Compound; Symmetry; Theory; Result; expt.
Na2GeP2Se6; P312; r²SCAN+rVV10; V/N 25.4 Å³ per atom; -
MnCoSn4; P4/nbm; r2SCAN; V/N 20.0 Å³ per atom; -
lithium tetrafluoroborate (LiBF4); I4_1/a; r2SCAN; calculated smallest direct gap 9.76 eV; -
CoPd8; I4/mmm; r2SCAN; E_form -0.02 eV per atom; -
La2ZrS5; Pbam; r²SCAN+rVV10; V/N 22.6 Å³ per atom; La2ZrS5 (Pnma): volume 21.71 Å³/atom (100 K, diffraction)
BiSbTe3; R3m; r²SCAN+D3; "mass density 6.99 g cm⁻³; decomposition energy (negative if stable) 2 meV per atom"; -
CaGeF6; Imma; r2SCAN; "mass density 2.26 g cm⁻³; decomposition energy (negative if stable) 111 meV per atom; energy of cohesion 4.59 eV per atom"; -
CoIr2Se4; Fd-3m; r²SCAN+rVV10; E_form -0.33 eV per atom; -